DFT results

Experiment gives TiNi (Pm-3m) a density of 6.45 g/cm³ (austenite, typical value for wire) and a = 3.013 Å (CsCl type (B2)). Calculations on B2 nitinol in No. 221 with DFT-PBEsol yield a volumetric mass density of 6.753 g/cm³, a mean distance to the closest neighbouring atom of 2.572 angstrom, a cell parameter a of 2.970 angstrom and a ⟨dNN⟩ (Ti site, 8-fold coordination) of 2.572 angstrom.
Calculations on NbW3CrN5 in No. 156 ((0001) in-plane biaxial strain of -1.5%) with DFT (LDA) yield a theoretical band gap of 0.0 eV.
Calculations on Cu2InGaO4 in No. 164 ((0001) in-plane biaxial strain of -1.2%) with DFT-PBE yield a (0001) out-of-plane strain of 0.623 %.
With DFT-PBEsol, we obtain for Ga2NP in No. 156 ((0001) in-plane biaxial strain of -3%) a theoretical band gap of 0.0 eV.
With DFT-HSE06, we obtain for ordered Si0.5Ge0.5 in No. 156 (+3% biaxial strain parallel to (0001), zero out-of-plane strain) a theoretical minimum direct band gap of 0.650 eV.
With PET-OMAD-S (machine-learned potential), we obtain for Ti2HfCN2 in No. 156 ((11-20) in-plane biaxial strain of -4.5%) an E_strained − E_unstrained of 75.17 meV atom⁻¹ and a mean biaxial stress (tension positive) of -28.42 GPa.
Calculations on SrCa6Cd in No. 123 ((001) in-plane biaxial strain of -1.6%) with DFT-PBEsol yield a cell parameter a of 5.526 angstrom, a c-axis lattice parameter of 9.750 angstrom, a volumetric mass density of 2.457 g/cm³, a mean distance to the closest neighbouring atom of 3.568 angstrom, a minimum first-shell distance around Cd of 3.454 angstrom and a d_max from Cd to its first coordination shell of 3.454 angstrom.
With DFT-PBEsol, we obtain for NbZr2O6 in No. 139 a formation energy from the elements of -3.2 eV atom⁻¹.
In the lab, unstrained KF (Fm-3m) shows a band gap of 10.9 eV. Calculations on rock salt potassium fluoride (+2.4% biaxial strain parallel to (001), zero out-of-plane strain) with PBE0@PBE yield a theoretical minimum direct band gap of 8.892 eV.
With DFT-PBEsol, we obtain for AuCuSn8 in C222 (+2% uniaxial strain along [100]) a volume per atom of 24 Å³ per atom.
With PET-OMat-S (machine-learned potential), we obtain for NbWO5 in No. 107 (pressurized to 4 GPa) a volume per atom of 19 Å³ per atom.
Calculations on Zn2SSe in Pmn21 (+0.8% biaxial strain in the (010) plane) with Stillinger-Weber (force field) yield a volume per atom of 22 Å³ per atom.
Calculations on Ni2In-type dicobalt germanide with SCAN yield a density of states N(E) averaged over approximately EF ± 0.2 eV of 0.846 states/eV per atom.
When unstrained TiO2 (rutile, P42/mnm) is measured, the smallest direct gap is 3.2 eV. With DFT-r2SCAN, we obtain for rutile (titanium dioxide) (-2.4% strain along the [001] axis, no transverse cell relaxation) a theoretical minimum direct band gap of 2.276 eV.
Calculations on MgHF in F-43m with DFT (LDA) yield a lowest Γ-point phonon frequency excluding acoustic modes (imaginary reported as negative) of 292.3 cm-1, a mean high-frequency relative permittivity of 3.010, a zero-frequency electronic refractive index (directional average) of 1.735 and a birefringence (ne − no) of 0.000.
With DFT-PBEsol, we obtain for Ge7S3Se4 in No. 160 (ordered R3m structure with 29% unlike-atom pairs) a formation energy from the elements of -0.3 eV atom⁻¹.
Experiment gives unstrained SiC (cubic, F-43m) a smallest direct gap of 6.0 eV (300 K). With HSE06@PBE, we obtain for 8H-silicon carbide in No. 186 (+3% biaxial strain parallel to (0001), zero out-of-plane strain) a theoretical minimum direct band gap of 3.859 eV.
With WC, we obtain for MgGeFe4O8 in No. 216 (alternating spin-up and spin-down (001) planes) a density of states N(E) averaged over approximately EF ± 0.4 eV of 0.631 states/eV per atom and a maximum spin magnetic moment on a single atom of 3.730 μ_B.
Calculations on SnTiN2 in No. 166 with DFT-PBE yield a density of states N(E) averaged over approximately EF ± 0.2 eV of 0.174 states/eV per atom and a ⟨vF⟩ of 2.853 10⁵ m/s.
Calculations on PbHgS2 in R3m with rev-vdW-DF2 yield a formation energy from the elements of -0.3 eV atom⁻¹.
With DFT-PBE, we obtain for B2 VMn ((001) in-plane biaxial strain of -1%) a total density of states (TDOS) at EF of 0.296 states/eV per atom, a ⟨vF⟩ of 5.672 10⁵ m/s, an E_strained − E_unstrained of 4.225 meV atom⁻¹ and a mean biaxial stress (tension positive) of -5.594 GPa.
With DFT-PBE, we obtain for beta-lithium aluminide in No. 227 a volume per atom of 16 Å³ per atom.
With DFT-PBEsol, we obtain for Cs2CdPbH6 in No. 225 a volume per atom of 17 Å³ per atom.
Calculations on Ti2Si3C5 in R3m (-1.2% biaxial strain in the (0001) plane) with DFT-PBEsol yield a theoretical minimum direct band gap of 0.981 eV.
Calculations on As4NI in No. 156 with rev-vdW-DF2 yield a volume per atom of 21 Å³ per atom.
Calculations on Ti4CrAlN2 in No. 187 (ε_[0001] = +0.5%, uniaxial) with WC yield a theoretical band gap of 0.0 eV.
With AM05, we obtain for MnFe2Ni9 in No. 123 (remark: doubtful: it includes the strain energy of another functional's geometry) a formation energy from the elements of -0.1 eV atom⁻¹.
With DFT-PBEsol, we obtain for ordered Sc0.5In0.5N in No. 12 a theoretical minimum direct band gap of 1.421 eV.
With DFT-PBE, we obtain for Ba2ZrTiO6 in No. 123 ((001) in-plane biaxial strain of -1%) an E_strained − E_unstrained of 3.092 meV atom⁻¹ and a mean biaxial stress (tension positive) of -3.400 GPa.
Calculations on Li4SiCS6 in No. 5 with optB88-vdW (remark: doubtful) yield a me* of 1.18 mₑ.
With GFN1-xTB (tight binding), we obtain for SnSi5C6 in No. 157 a single-crystal elastic constant C13 of 81.09 GPa, a single-crystal elastic constant C33 of 434.6 GPa, a single-crystal elastic constant C44 of 94.25 GPa, a ν_VRH of 0.246, a theoretical Vickers hardness (Hv, empirical model) of 17.83 GPa and a longitudinal wave speed cL in a polycrystal of 9.405 km s⁻¹.
With PET-OMAD-S (machine-learned potential), we obtain for NaHgSc2Te4 in No. 123 a single-crystal elastic constant C44 of 13.64 GPa, a ν_VRH of 0.320, a longitudinal wave speed cL in a polycrystal of 3.624 km s⁻¹, a transverse sound velocity vt of the polycrystalline aggregate of 1.865 km s⁻¹ and a Debye characteristic temperature from elastic data of 208.8 K.